At the r2SCAN+rVV10 level, RbKNbCl6 (P-31c) shows a magnetic polarization J of 0.040 T.
Experiment gives Rh2FeSn (I4/mmm) a saturation moment per atom of 0.925 μB. According to r2SCAN meta-GGA, Rh<sub>2</sub>FeSn (I4/mmm) has a magnetic polarization J of 0.80 T and a DOS spin polarization at E<sub>F</sub> of -8 %.
At the r2SCAN+U level, Sr4FeSnO8 (strontium iron tin oxide) (P4/mmm) shows a magnetic polarization J of 0.24 T and a DOS spin polarization at E<sub>F</sub> of 100 %.
According to r2SCAN+rVV10, Rb2MgUTe4 (P2/m) has a magnetic polarization J of 0.081 T and a DOS spin polarization at E<sub>F</sub> of 100 %.
At the r2SCAN meta-GGA level, Zr<sub>8</sub>ZnSn<sub>2</sub> (C2/m) shows a magnetic polarization J of 0.045 T and a DOS spin polarization at E<sub>F</sub> of 8 %.
At the r2SCAN+rVV10 level, Sr<sub>2</sub>Ca<sub>3</sub>Sb<sub>3</sub> (P6<sub>3</sub>/mcm) shows a magnetic polarization J of 0.040 T and a DOS spin polarization at E<sub>F</sub> of -27 %.
According to r2SCAN meta-GGA, Ba2MgCuZn2 (Ibam) has a magnetic polarization J of 0.036 T and a DOS spin polarization at E<sub>F</sub> of 0.0 %.
According to r2SCAN meta-GGA, Sr<sub>3</sub>Al<sub>2</sub>HfO<sub>9</sub> (P-3m1) has a magnetic polarization J of 0.13 T and a DOS spin polarization at E<sub>F</sub> of -88 %.
At the r2SCAN+rVV10 level, TlMgNpBr6 (P-31c) shows a magnetic polarization J of 0.15 T.
According to r2SCAN+U, TlBiCoF<sub>6</sub> (P3) has a magnetic polarization J of 0.23 T.
According to r2SCAN meta-GGA, TaCoNiZn (F-43m) has a magnetic polarization J of 0.45 T and a DOS spin polarization at E<sub>F</sub> of 65 %.
At the r2SCAN+U level, RbPu2Br5 (I4/mcm) shows a magnetic polarization J of 0.54 T.
According to r2SCAN meta-GGA, Mo4Fe25 (I-43m) has a magnetic polarization J of 1.99 T and a DOS spin polarization at E<sub>F</sub> of -43 %.
According to r2SCAN meta-GGA, BaMgCuGa (R3m) has a magnetic polarization J of 0.018 T and a DOS spin polarization at E<sub>F</sub> of 28 %.
At the r2SCAN meta-GGA level, AuCr<sub>2</sub>S<sub>4</sub> (Fd-3m) shows a magnetic polarization J of 0.47 T and a DOS spin polarization at E<sub>F</sub> of 60 %.
According to r2SCAN+U, CeMn2GaO6 (cerium manganese gallium oxide) (R3) has a magnetic polarization J of 0.92 T.
At the r2SCAN+rVV10 level, C16H34Cu2N8O2PtS4 (P-1) shows a magnetic polarization J of 0.036 T.
According to r2SCAN meta-GGA, Nb<sub>2</sub>MoFe (P4/mmm) has a magnetic polarization J of 0.24 T and a DOS spin polarization at E<sub>F</sub> of 18 %.
At the r2SCAN meta-GGA level, Sr<sub>2</sub>ZnReO<sub>6</sub> (P2<sub>1</sub>/c) shows a magnetic polarization J of 0.094 T.
At the r2SCAN meta-GGA level, BaSr<sub>4</sub>InAl<sub>5</sub> (P-6m2) shows a magnetic polarization J of 0.012 T and a DOS spin polarization at E<sub>F</sub> of -6 %.
According to r2SCAN+U+rVV10, Rb<sub>3</sub>CuMn<sub>2</sub>Br<sub>9</sub> (P-3m1) has a magnetic polarization J of 0.24 T and a DOS spin polarization at E<sub>F</sub> of 100 %.
According to r2SCAN meta-GGA, FeNi<sub>2</sub>Zn (I4/mmm) has a magnetic polarization J of 1.05 T and a DOS spin polarization at E<sub>F</sub> of 5 %.
According to r2SCAN+rVV10, C<sub>16</sub>H<sub>16</sub>CuO<sub>4</sub> (P-1) has a magnetic polarization J of 0.034 T.
At the r2SCAN meta-GGA level, Fe<sub>2</sub>Pt (C2/m) shows a magnetic polarization J of 1.86 T and a DOS spin polarization at E<sub>F</sub> of -62 %.
According to r2SCAN meta-GGA, V2Fe3 (I4/mmm) has a magnetic polarization J of 0.74 T and a DOS spin polarization at E<sub>F</sub> of 15 %.
According to r2SCAN+U, A-site-ordered perovskite CeCu3Cr4O12 has a magnetic polarization J of 0.060 T and a DOS spin polarization at E<sub>F</sub> of 81 %.
At the r2SCAN+U level, Ba2PbPuO6 (Fm-3m) shows a magnetic polarization J of 0.28 T.
At the r2SCAN meta-GGA level, Ca5Ag2Sb (I4/mcm) shows a magnetic polarization J of 0.023 T and a DOS spin polarization at E<sub>F</sub> of 24 %.
According to r2SCAN meta-GGA, SrCu(CO<sub>3</sub>)<sub>2</sub> (P-1) has a magnetic polarization J of 0.098 T.
At the r2SCAN meta-GGA level, TaFePd<sub>14</sub> (P4/mmm) shows a magnetic polarization J of 0.23 T and a DOS spin polarization at E<sub>F</sub> of -26 %.
At the r2SCAN meta-GGA level, YSc2AgN (yttrium scandium silver nitride) (P4/mmm) shows a magnetic polarization J of 0.12 T and a DOS spin polarization at E<sub>F</sub> of 23 %.
At the r2SCAN meta-GGA level, TaMnP (P-62m) shows a magnetic polarization J of 0.21 T and a DOS spin polarization at E<sub>F</sub> of 6 %.